When TiHf2O6 (No. 162) is calculated with DFT-LDA, the mean atomic volume is 11 Å³/atom.

When TiAl3Co4 (No. 229) is calculated with HSE06 hybrid DFT, the mean atomic volume is 11 Å³/atom.

We ran PET-OMAD-S (machine-learned potential) on Na2HgGeTeSSe2 (No. 1) and found that its mean atomic volume is 27 Å³/atom.

When CrB-type YSi (Cmcm) is calculated with DFT-LDA, the mean atomic volume is 21 Å³/atom.

We ran r2SCAN meta-GGA on ordered HgS0.5Te0.5 (No. 115) (+3% equibiaxial strain in (001)) and found that its mean atomic volume is 31 Å³/atom.

When Sr2LaTaO6 (No. 12) is calculated with r2SCAN meta-GGA, the mean atomic volume is 15 Å³/atom.

When Ca2Mg4SSe5 (P-1) is calculated with PET-OMat-S+D3(BJ) (machine-learned potential), the mean atomic volume is 21 Å³/atom.

We ran r2SCAN meta-GGA on Ta5Zr (No. 65) and found that its mean atomic volume is 19 Å³/atom.

When defect stannite zinc gallium selenide is calculated with PET-MAD-S 1.6 (machine-learned potential), the mean atomic volume is 24 Å³/atom.

When K2AuAgS2 (No. 12) is calculated with DFT (PBEsol), the mean atomic volume is 31 Å³/atom.

Measurements on YPd2Sn (Fm-3m) find a volume of 18.96 Å³/atom (diffraction). We ran r2SCAN meta-GGA on full-Heusler YPd2Sn and found that its mean atomic volume is 19 Å³/atom.

When TaNb2MoP4 (Pmm2) is calculated with r2SCAN meta-GGA, the mean atomic volume is 16 Å³/atom.

When SrCdIn (No. 12) is calculated with r2SCAN+SOC, the mean atomic volume is 29 Å³/atom.

When Mg5ZnTeS2Se3 (No. 1) is calculated with r2SCAN meta-GGA, the mean atomic volume is 25 Å³/atom.

We ran r2SCAN+D3(BJ) on YScO3 (Pnma) and found that its mean atomic volume is 12 Å³/atom.

Experimentally, W2CoB2 (Immm) has a volume of 10.26 Å³/atom (diffraction). When W2CoB2 (No. 71) is calculated with PET-OMAD-S (machine-learned potential), the mean atomic volume is 10 Å³/atom.

We ran r2SCAN+SOC on Y2HfTi3Ir4 (No. 21) (uniaxial strain ε = -0.8% along [100]) and found that its mean atomic volume is 20 Å³/atom.

We ran DFT (PBEsol) on TiMoCN (Pmm2) and found that its mean atomic volume is 10 Å³/atom.

When MnGa2Se4 (I-4) is measured, the volume is 24.76 Å³/atom (diffraction). We ran DFT (PBEsol) on defect chalcopyrite manganese gallium selenide and found that its mean atomic volume is 24 Å³/atom.

We ran DFT (PBEsol) on RaSnF6 (No. 148) and found that its mean atomic volume is 15 Å³/atom.

When TiNb (No. 139) is calculated with PET-OMAD-S (machine-learned potential), the mean atomic volume is 17 Å³/atom.

When CuBiOTe (No. 129) (uniaxial strain ε = -1.5% along [100]) is calculated with DFT (PBEsol), the mean atomic volume is 19 Å³/atom.

When Au5SiSb (P4/mmm) is calculated with r2SCAN meta-GGA, the mean atomic volume is 19 Å³/atom.

We ran TM on Hf3SnO8 (No. 71) and found that its mean atomic volume is 12 Å³/atom.